Crystal & Symmetry & System & Method & Remark & Mean atomic volume [Å³ per atom] & expt. \\
\hline
CaGe$_4$S$_5$ & I4/mmm, #139 & - & PET-OMat-S (machine-learned potential) & - & 21.1 & - \\
BC$_2$N & P222$_1$, #17 & external pressure of 4 GPa & vdW-DF2 & - & 6.3 & - \\
In$_8$P$_7$As & R3, #146 & - & PBE+D4 & - & 23.5 & - \\
tin(IV) nitride & P31c, #159 & uniaxial strain ∥ [1-100]: -1.2% & PBEsol & - & 16.8 & - \\
Au$_5$CoSn$_6$ & P-3m1, #164 & - & PBE & - & 22.4 & - \\
indium(III) nitride & - & - & PBE & - & 16.0 & volume 15.39 Å³/atom (diffraction) \\
Mg4SnSiO8 & P2/m & at 12 GPa & SevenNet-0 (machine-learned potential) & - & 9.5 & - \\
FeNiF$_4$ & Cmmm, #65 & - & LDA+U & doubtful: the cell isn't fully relaxed & 10.8 & - \\
SiGe & Imm2, #44 & - & Tersoff (force field) & - & 22.7 & - \\
Cs$_4$BiTaF$_{12}$ & P-3m1, #164 & - & PBE & - & 24.1 & - \\
TiCoAgAl & P4mm, #99 & ε$_{biax}$ = -3.6% in the (001) plane & SCAN & - & 13.8 & - \\
titania & P3$_1$21, #152 & - & AM05+U & - & 20.9 & TiO2 (P42/mnm): volume 10.39 Å³/atom (diffraction) \\